DD-r2SCANH run on Al3GaP2Sb2 (space group Cm), (001)-plane biaxial strain: +1% finished: calculated lowest direct bandgap = 1.196 eV
revM06 run on CsNO2 (space group P3121) finished: calculated lowest direct bandgap = 6.718 eV
SCAN run on TiAsO4F (space group C2/m) finished: calculated lowest direct bandgap = 3.610 eV
HSE06 run on Ag2CaSrAsP (space group P-3m1) finished: calculated lowest direct bandgap = 0.589 eV
LAK run on Pb5S2SeTe2 (space group I4mm), (110)-plane biaxial strain: +0.8% finished: calculated lowest direct bandgap = 1.126 eV
HSE06+D3 run on CS2 (space group Pbcn) finished: calculated lowest direct bandgap = 4.103 eV, directionally averaged hole effective mass (harmonic mean) = 1.371 m_e
HSE06 run on Na5H4F (space group R-3m), (0001) plane strained biaxially by +1%, remaining dimensions unchanged finished: calculated lowest direct bandgap = 5.362 eV, strain-induced change in total energy = 0.496 meV/atom, avg. in-plane stress (+ = tension) = 0.664 GPa
r²SCAN run on Al2Ge2O7 (space group C2/m), at 9 GPa finished: calculated lowest direct bandgap = 4.897 eV
HSE06+D3 run on SiH4 (space group I-43m), -2.4% biaxial strain in the (111) plane finished: calculated lowest direct bandgap = 8.253 eV
HSE06 run on ZrAg2MgSe4 (space group I-4), (001)-plane biaxial strain: +2.4% finished: calculated lowest direct bandgap = 3.034 eV, directionally averaged hole effective mass (harmonic mean) = 1.060 m_e, strain-induced change in total energy = 3.244 meV/atom, avg. in-plane stress (+ = tension) = 0.774 GPa
r²SCAN run on SnPb3S4 (space group Cmmm), at 1.5 GPa (remark: doubtful: the gap is so narrow that the bands may be crossed or inverted) finished: calculated lowest direct bandgap = 0.040 eV
PBE0@PBE run on NbTaAl2O8 (space group Pnc2), at 12 GPa finished: calculated lowest direct bandgap = 5.839 eV
rev-vdW-DF2 run on GeBi2S2Te2 (space group Pmm2), at 0.5 GPa (remark: doubtful: the gap is so narrow that the bands may be crossed or inverted) finished: calculated lowest direct bandgap = 0.047 eV
DD-RSH-CAM run on C2H6Zn (space group P21/c) finished: calculated lowest direct bandgap = 7.396 eV
HSE06 run on beta-cristobalite SiO2 (space group I-42d) finished: calculated lowest direct bandgap = 7.612 eV [experiment: SiO2 (P42/mnm): optical gap = 8.75 eV (single crystal, 290 K, optical absorption threshold)]
HSE06 run on ZrAu2K2Te4 (space group C222) finished: calculated lowest direct bandgap = 1.521 eV, median photon energy hν for optical transitions = 4.280 eV
r²SCAN run on GaAl2Te3 (space group C2/m) finished: calculated lowest direct bandgap = 1.752 eV
HSE06+D3 run on C3I3P3 (space group R-3c), at 3 GPa finished: calculated lowest direct bandgap = 1.822 eV, directionally averaged hole effective mass (harmonic mean) = 0.993 m_e
GW (G0W0@PBEsol) run on SbGa3Se4Te2 (space group Cm), ε_[100] = +1.6%, uniaxial finished: calculated lowest direct bandgap = 1.820 eV
PBEsol0 run on Cu2NaKRb2Sb2 (space group Pm), keeping the Rb2KNaCu2As2 lattice finished: calculated lowest direct bandgap = 2.567 eV
r2SCAN+D3(BJ) run on C8H4N2 (space group P21/c) finished: calculated lowest direct bandgap = 3.452 eV
HSE06 run on SnAg4SiS6 (space group Cm) finished: calculated lowest direct bandgap = 1.103 eV
r2SCAN50 run on γ-Ge3N4, (110)-plane biaxial strain: -1.6% finished: calculated lowest direct bandgap = 6.418 eV, median photon energy hν for optical transitions = 12.84 eV
RS-DDH run on Mg2In2O5 (space group P63/mmc) finished: calculated lowest direct bandgap = 3.855 eV, median photon energy hν for optical transitions = 10.77 eV
r²SCAN run on GaZn2AgTe4 (space group I-42m) finished: calculated lowest direct bandgap = 1.194 eV
HSE06 run on SnHf3Cd4O12 (space group P-1), ε_[001] = +1.5%, uniaxial finished: calculated lowest direct bandgap = 3.718 eV, median photon energy hν for optical transitions = 9.667 eV
HSE03 run on 9R-BaSiO3, (0001)-plane biaxial strain: +0.75% finished: calculated lowest direct bandgap = 5.179 eV
GW (G0W0@r2SCAN) run on Ag2AuI3Br2 (space group P-1), on the lattice of K2AuI3Br2 finished: calculated lowest direct bandgap = 0.793 eV
PBEsol+D3(BJ) run on C28H24N2O4S4 (space group P-1), at 1.5 GPa finished: calculated lowest direct bandgap = 1.195 eV
M06-SX run on Pb4H8N2S2 (space group C2/c) finished: calculated lowest direct bandgap = 2.876 eV
MS-PBEl run on ordered InSe0.5S0.5 (space group P21/m) finished: calculated lowest direct bandgap = 0.928 eV
rVV10 run on C20F14N4 (space group P-1), at 3 GPa finished: calculated lowest direct bandgap = 1.520 eV